Simulation summary

Formula  Symmetry  Case  observed  Theory  Remark  Result
Ba₂CaMoO₆  No. 87  -  a = 5.906, c = 8.388 Å (tetragonal tilted double perovskite (a0a0c-), 100 K, synchrotron X-ray powder diffraction)  GGA-PBEsol  -  mass density 5.822 g/cm3; avg. NN distance rNN 2.122 angstrom; a-axis length 5.867 angstrom; c-axis length 8.397 angstrom; average Mo-site bond length (6 nearest neighbors) 1.921 angstrom
Mg₂NbSb₃  No. 63  -  -  r²SCAN  -  mass density 5.683 g/cm3; avg. NN distance rNN 2.791 angstrom; a-axis length 14.05 angstrom; cell length b 7.257 angstrom; c-axis length 5.810 angstrom; average Nb-site bond length (4 nearest neighbors) 2.789 angstrom
perovskite-type Mn₄C  -  [001] axis strained uniaxially by +2.4%  -  GGA-PBEsol  doubtful  mass density 7.335 g/cm3; avg. NN distance rNN 2.019 angstrom; smallest first-neighbour distance of carbon 1.855 angstrom; distance from carbon to the furthest atom in its first coordination sphere 1.905 angstrom; average transverse strain -0.264 %
Ba3Ga2Ge2  Immm  -  -  GGA-PBEsol  -  mass density 5.518 g/cm3; avg. NN distance rNN 2.917 angstrom; a-axis length 4.282 angstrom; cell length b 4.978 angstrom; c-axis length 19.67 angstrom; average Ga-site bond length (3 nearest neighbors) 2.532 angstrom
TaRu₄Al₃  No. 123  -  -  r²SCAN  -  mass density 9.955 g/cm3; avg. NN distance rNN 2.613 angstrom; a-axis length 4.288 angstrom; c-axis length 6.043 angstrom; average Ta-site bond length (8 nearest neighbors) 2.642 angstrom
FeNb₂S₆  No. 9  -  -  r²SCAN+D3(BJ)  -  mass density 4.356 g/cm3; avg. NN distance rNN 2.364 angstrom; a-axis length 12.22 angstrom; cell length b 9.701 angstrom; c-axis length 5.663 angstrom; conventional unit-cell parameter β 99.71 °
BaTl₂Se₂O₈  No. 166  -  -  HSE  -  mass density 5.970 g/cm3; avg. NN distance rNN 1.903 angstrom; a-axis length 5.929 angstrom; c-axis length 22.80 angstrom; average Ba-site bond length (6 nearest neighbors) 2.767 angstrom
Y₂Zr₂BiSb  No. 65  -  -  r²SCAN  -  mass density 7.361 g/cm3; avg. NN distance rNN 3.083 angstrom; a-axis length 6.090 angstrom; cell length b 16.81 angstrom; c-axis length 6.089 angstrom
MnTaMoIr  No. 129  -  -  GGA-PBEsol  -  mass density 14.71 g/cm3; avg. NN distance rNN 2.639 angstrom
KNaNb2Se6  Cmm2  -  -  GGA-PBEsol  -  mass density 4.711 g/cm3; avg. NN distance rNN 2.602 angstrom; a-axis length 9.126 angstrom; cell length b 9.205 angstrom; c-axis length 6.057 angstrom; average first-shell bond length around the Se site 2.636 angstrom
AgVO3  C2/m  -  AgVO3 (orthorhombic): density 5200 kg/m³  r²SCAN  -  mass density 4.806 g/cm3; avg. NN distance rNN 1.844 angstrom; a-axis length 11.36 angstrom; cell length b 3.621 angstrom; c-axis length 7.492 angstrom; conventional unit-cell parameter β 112.0 °
La2Pt4Al3Si  P-4m2  -  -  r²SCAN  -  mass density 10.11 g/cm3; avg. NN distance rNN 2.674 angstrom; a-axis length 4.337 angstrom; c-axis length 10.20 angstrom; average first-shell bond length around the Pt site 2.520 angstrom
ZrTiSnS₆  No. 148  R-3-type order, 0% pairs of dissimilar atoms  -  HSE06+D3  -  mass density 3.740 g/cm3; avg. NN distance rNN 2.497 angstrom; a-axis length 6.191 angstrom; c-axis length 36.13 angstrom
Ba₂CaSe₃  No. 164  -  -  r²SCAN  -  mass density 4.627 g/cm3; avg. NN distance rNN 3.176 angstrom; a-axis length 4.528 angstrom; c-axis length 11.15 angstrom; average Se-site bond length (6 nearest neighbors) 3.211 angstrom
Ta₅W₂  No. 139  -  -  r²SCAN  -  mass density 17.34 g/cm3; avg. NN distance rNN 2.813 angstrom; a-axis length 3.242 angstrom; c-axis length 23.19 angstrom; average W-site bond length (8 nearest neighbors) 2.785 angstrom
ordered CsZnSb₀.₅P₀.₅  No. 59  -  -  r²SCAN  -  mass density 4.699 g/cm3; avg. NN distance rNN 2.866 angstrom
MgTa₂O₆  No. 12  -  -  r²SCAN  -  mass density 7.187 g/cm3; avg. NN distance rNN 1.885 angstrom; a-axis length 9.846 angstrom; cell length b 3.760 angstrom; c-axis length 6.664 angstrom; conventional unit-cell parameter β 115.4 °
HgSnBi  No. 107  -  -  GGA-PBEsol  -  mass density 10.94 g/cm3; avg. NN distance rNN 3.230 angstrom; a-axis length 3.471 angstrom; c-axis length 13.31 angstrom; average Hg-site bond length (12 nearest neighbors) 3.328 angstrom
CsRb₂TcO₄  No. 121  -  -  HSE  doubtful: the cells may be in different spin or electronic states, so their differences needn't come from the stated change  mass density 4.340 g/cm3; avg. NN distance rNN 2.208 angstrom; a-axis length 6.609 angstrom; c-axis length 8.159 angstrom; average Tc-site bond length (4 nearest neighbors) 1.799 angstrom
BaPbTa₂S₆  No. 123  -  -  r²SCAN  -  mass density 6.600 g/cm3; avg. NN distance rNN 2.612 angstrom; a-axis length 4.843 angstrom; c-axis length 9.644 angstrom; average S-site bond length (2 nearest neighbors) 2.418 angstrom
Ga₂SiSe  No. 8  -  -  r²SCAN  -  mass density 4.407 g/cm3; avg. NN distance rNN 2.424 angstrom
ordered Ba₃Mg₀.₅Hg₀.₅  No. 139  -  -  r²SCAN  -  mass density 4.138 g/cm3; avg. NN distance rNN 3.824 angstrom; a-axis length 6.116 angstrom; c-axis length 22.51 angstrom; average Hg-site bond length (8 nearest neighbors) 3.656 angstrom
ordered NbW₀.₅Mo₀.₅O₄  No. 65  -  -  r²SCAN  -  mass density 7.094 g/cm3; avg. NN distance rNN 1.996 angstrom; a-axis length 6.914 angstrom; cell length b 6.939 angstrom; c-axis length 5.792 angstrom; average Mo-site bond length (6 nearest neighbors) 2.088 angstrom
ordered MgGeTe₀.₇₅S₀.₂₅Se  No. 1  -  -  r²SCAN  -  mass density 4.688 g/cm3; avg. NN distance rNN 2.619 angstrom; a-axis length 6.926 angstrom; cell length b 8.176 angstrom; c-axis length 8.363 angstrom; average Ge-site bond length (6 nearest neighbors) 2.975 angstrom
Na₃NbSe₂Te₂  No. 42  -  -  HSE  -  mass density 4.031 g/cm3; avg. NN distance rNN 2.717 angstrom; a-axis length 10.18 angstrom; cell length b 11.71 angstrom; c-axis length 7.955 angstrom; average Na-site bond length (6 nearest neighbors) 3.280 angstrom
CoCu₆Al₇  No. 10  -  -  r²SCAN  -  mass density 5.908 g/cm3; avg. NN distance rNN 2.512 angstrom; a-axis length 6.566 angstrom; cell length b 2.897 angstrom; c-axis length 9.410 angstrom; conventional unit-cell parameter β 98.89 °
Hf₄CrC₂Te  No. 187  -  -  GGA-PBEsol  -  mass density 11.70 g/cm3; avg. NN distance rNN 2.431 angstrom; a-axis length 3.318 angstrom; c-axis length 13.66 angstrom; average Cr-site bond length (12 nearest neighbors) 3.098 angstrom
RuPb2  P4/mmm  -  -  r²SCAN  -  mass density 11.94 g/cm3; avg. NN distance rNN 2.884 angstrom; a-axis length 3.293 angstrom; c-axis length 6.612 angstrom; average Pb-site bond length (5 nearest neighbors) 2.949 angstrom
RhCo₇  No. 225  +3% (001) biaxial strain  -  GGA-PBEsol  -  mass density 9.593 g/cm3; avg. NN distance rNN 2.483 angstrom; smallest first-neighbour distance of rhodium 2.483 angstrom; distance from rhodium to the furthest atom in its first coordination sphere 2.565 angstrom; strain along the (001) plane normal -3.739 %
HgCd6S7  R3m  -  -  HSE  -  mass density 5.090 g/cm3; avg. NN distance rNN 2.552 angstrom; a-axis length 4.172 angstrom; c-axis length 71.39 angstrom; average Hg-site bond length (4 nearest neighbors) 2.562 angstrom
Li₂CdSTe  No. 156  -  -  GGA-PBEsol  -  mass density 4.380 g/cm3; avg. NN distance rNN 2.606 angstrom; a-axis length 4.269 angstrom; c-axis length 6.869 angstrom; average first-shell bond length around the Li site 2.831 angstrom
Ta8CP3  P422  -  -  r²SCAN  -  mass density 14.37 g/cm3; avg. NN distance rNN 2.493 angstrom; a-axis length 5.834 angstrom; c-axis length 5.270 angstrom; average C-site bond length (10 nearest neighbors) 2.504 angstrom